Calculated properties

LDA predicts that tetragonal TaNb3Co8 intermetallic in P-4m2 has a volume of 11.9 Å³/atom.
PBEsol predicts that In2CS in P3m1 (remark: doubtful) has an elastic constant C44 of 19.43 GPa, a Poisson's ratio (Hill average) of 0.316, a longitudinal speed of sound in a polycrystal of 4.549 km/s, a transverse speed of sound in a polycrystal of 2.359 km/s and an elastic Debye temperature of 286.8 K.
PBE+D3(BJ) predicts that trigonal SnWS3Se in P3m1 has a lattice constant a of 3.356 Å, a lattice constant c of 12.46 Å, a density of 6.528 g/cm³, a mean distance to the nearest neighbour of 2.530 Å, a shortest distance from W to its first shell of neighbours of 2.454 Å and a longest distance from W to its first shell of neighbours of 2.456 Å.
r2SCAN predicts that orthorhombic cadmium zinc oxide CdZnO2 in Pmc2_1 (P1 order with 67% unlike pairs) has a density of 6.222 g/cm³, a mean distance to the nearest neighbour of 2.028 Å, a lattice constant a of 3.394 Å, a lattice constant b of 6.006 Å and a lattice constant c of 5.493 Å.
r2SCAN gives trigonal indium gallium aluminum phosphide InGa2Al3P6 in P31m a hole mass (harmonic mean over directions) of 0.335 m_e, a shear modulus (Hill average) of 48.92 GPa, a Young's modulus (Hill average) of 123.3 GPa, an elastic constant C11 of 157.5 GPa and an elastic constant C12 of 57.60 GPa.
PET-OMAD-S (machine-learned potential) gives cubic SnSrO3 a shear modulus (Hill average) of 91.79 GPa, a Young's modulus (Hill average) of 229.4 GPa, an elastic constant C11 of 302.1 GPa, an elastic constant C12 of 78.11 GPa, an elastic constant C44 of 80.34 GPa and a Poisson's ratio (Hill average) of 0.250.
revTPSS gives In3SbP2 in Cc (remark: doubtful: the gap is so narrow that the bands may be crossed or inverted) a calculated smallest direct gap of 0.082 eV.
WC predicts that α-CrSr2O4 has a calculated band gap of 0.00 eV. Experiment gives CrSr2O4 (I4/mmm) a band gap of 0.3 eV (film, in-plane optical conductivity).
WC gives scheelite-type ZrSiO4 (-0.5% biaxial strain in the (001) plane) a calculated smallest direct gap of 4.186 eV.
PBEsol gives orthorhombic PbCsBr3 a lattice constant a of 9.680 Å, a lattice constant b of 4.543 Å, a lattice constant c of 16.65 Å, a density of 5.260 g/cm³, a mean distance to the nearest neighbour of 3.084 Å and a shortest distance from Br to its first shell of neighbours of 2.856 Å. In the lab, PbCsBr3 (Pnma) shows a = 8.206, b = 8.258, c = 11.757 Å (orthorhombic perovskite, 300 K, Pbnm setting, powder XRD, on the paper's own axes) and a density of 4.86 g/cm³ (orthorhombic).
PET-OMat-S (machine-learned potential) predicts that tetragonal HfSrSb2Te2 in P4mm has a volume of 29.1 Å³/atom.
PBE gives Ta2Ni21B6 in Fm-3m a volume of 10.0 Å³/atom.